Compound	Symmetry	System	measured	Functional	Calculated energy band gap [eV]
MgO<sub>2</sub>Zn	P3m1	+1.6% uniaxial strain along [0001]	MgO2Zn (alloy, P63mc): band gap = 4.5 eV (film)	PBEsol+D3	1.43
AlInPt<sub>5</sub>	P4/mmm	-	-	PBE	0.00